{"formula": "alpha-cristobalite SiO2", "sg": "P41212", "case": "+3.6% biaxial strain in the (001) plane, other dimensions held", "xc": "DFT-PBE", "theoretical smallest direct gap [eV]": 5.433, "experiment": "unstrained SiO2 (P42/mnm): optical gap 8.75 eV (single crystal, 290 K, optical absorption threshold)"}
{"formula": "Ga2NP", "sg": "P3m1", "xc": "PBE+D3(BJ)", "remark": "doubtful: it includes the strain energy of another functional's geometry", "formation energy [eV per atom]": -0.20}
{"formula": "YAl3O6", "sg": "C2/m", "case": "+0.75% biaxial strain in the (001) plane", "xc": "revPBE", "theoretical smallest direct gap [eV]": 4.439}
{"formula": "La₂GeBr₂", "case": "2D form, +2.4% biaxial strain in its plane", "xc": "HSE06@PBE", "electron affinity [eV]": 3.85}
{"formula": "cobalt nickel silicide (CoNiSi₄)", "sg": "P4/mmm", "case": "at 6 GPa", "xc": "DFT (LDA)", "density of states within about 0.2 eV of the Fermi level [states/eV per atom]": 0.172}
{"formula": "InScO3", "sg": "P3m1", "case": "-2.4% biaxial strain in the (11-20) plane", "xc": "DFT (r2SCAN)", "strain normal to the (11-20) plane [%]": 2.460}
{"formula": "Na₂Mn₂AsSb", "sg": "P4mm", "xc": "DFT-PBEsol", "remark": "not the ground state", "volume [Å³ per atom]": 19.4}
{"formula": "příbramite (CuSbSe₂)", "case": "-2% biaxial strain in the (010) plane", "xc": "HSE06+D3(BJ)", "theoretical smallest direct gap [eV]": 1.247}
{"formula": "Hf2TiSe6", "case": "sheet", "xc": "DFT-PBEsol", "lattice constant a [Å]": 6.290, "mean distance to the nearest neighbour [Å]": 2.583, "height between the outermost atoms [Å]": 3.129, "shortest distance from Se to its first shell of neighbours [Å]": 2.566, "longest distance from Se to its first shell of neighbours [Å]": 2.641}
{"formula": "AlBN2", "sg": "R3m", "case": "-1% biaxial strain in the (0001) plane", "xc": "PET-MAD-S 1.6 (machine-learned potential)", "volume [Å³ per atom]": 8.0}
{"formula": "cadmium sulfide (CdS)", "sg": "P6₃/mmc", "case": "+2% biaxial strain in the (11-20) plane", "xc": "DFT-PBE", "volume [Å³ per atom]": 21.5, "experiment": "unstrained CdS (F-43m): volume 24.81 Å³/atom (diffraction)"}
{"formula": "yttrium aluminum oxide (YAlO₃)", "sg": "Cc", "xc": "HSE06@PBE", "theoretical band gap [eV]": 5.34}
{"formula": "In₂Ga₂SSe₃", "sg": "P3m1", "case": "-1.2% biaxial strain in the (0001) plane", "xc": "PBE+D3(BJ)", "volume [Å³ per atom]": 25.7}
{"formula": "HfZrGeSnO₈", "sg": "I4̄", "xc": "DFT-PBE", "remark": "doubtful", "hole mass (harmonic mean over directions) [m_e]": 3.193}
{"formula": "tin nitride (Sn₃N₄)", "sg": "I4̄3d", "xc": "DFT-PBEsol", "mean electron effective mass [electron masses]": 0.08}
{"formula": "AlGaCO", "sg": "R3m", "case": "at 20 GPa", "xc": "DFT-PBEsol", "lattice constant a [Å]": 3.167, "lattice constant c [Å]": 14.59, "density [g/cm³]": 4.903, "mean distance to the nearest neighbour [Å]": 1.875}
{"formula": "platinum palladium nickel silicide (PtPd₄NiSi₃)", "sg": "Pm", "xc": "SevenNet-0 (machine-learned potential)", "remark": "doubtful: it relaxed to a cell whose proportions differ from the given one's by over 8%", "bulk modulus [GPa]": 169}
{"formula": "HgZnSTe", "sg": "P3m1", "case": "-0.75% biaxial strain in the (0001) plane", "xc": "Stillinger-Weber (force field)", "energy relative to the unstrained cell [meV/atom]": 1.054, "mean in-plane stress, positive in tension [GPa]": -0.868}
{"formula": "K₂ClBr", "sg": "P4/mmm", "case": "at 4.5 GPa", "xc": "SCAN", "volume [Å³ per atom]": 28.0}
{"formula": "lead mercury zinc sulfide (PbHg₂Zn₂S₅)", "sg": "Imm2", "xc": "MACE-MPA-0 (machine-learned potential)", "bulk modulus [GPa]": 44}
{"formula": "rock-salt LiBr", "sg": "Fm3̄m", "xc": "PET-OMAD-S+D3(BJ) (machine-learned potential)", "shear modulus (Hill average) [GPa]": 22.37, "Young's modulus (Hill average) [GPa]": 53.98, "elastic constant C11 [GPa]": 62.59, "elastic constant C12 [GPa]": 14.64, "elastic constant C44 [GPa]": 21.36, "Poisson's ratio (Hill average)": 0.206, "experiment": "shear modulus 15.02 GPa (NaCl structure, polycrystal, 298 K, Voigt-Reuss-Hill average of single-crystal constants, from single-crystal elastic constants), Young's modulus 37.67 GPa (NaCl structure, polycrystal, 298 K, Voigt-Reuss-Hill average of single-crystal constants, from single-crystal elastic constants), C11 39.4 GPa (single crystal, 298 K), C12 18.8 GPa (single crystal, 298 K), C44 19.3 GPa, Poisson's ratio 0.259 (rock salt, 300 K, Hill average of single-crystal elastic constants, ultrasonic pulse)"}
{"formula": "cesium yttrium silver fluoride (Cs₂YAgF₆)", "sg": "Fm3̄m", "case": "+1.5% biaxial strain in the (110) plane", "xc": "DFT (r2SCAN)", "remark": "without LO-TO splitting", "highest zone-center phonon frequency [cm⁻¹]": 488}
{"formula": "ZrNbCN", "sg": "P3m1", "xc": "PET-OMat-S (machine-learned potential)", "elastic constant C44 [GPa]": 90.46, "Poisson's ratio (Hill average)": 0.278, "longitudinal speed of sound in a polycrystal [km/s]": 7.486, "transverse speed of sound in a polycrystal [km/s]": 4.151, "elastic Debye temperature [K]": 604.6}
{"formula": "BeZnSeTe", "sg": "P3m1", "case": "-1.5% biaxial strain in the (0001) plane", "xc": "PBE+D3(BJ)", "theoretical smallest direct gap [eV]": 1.497}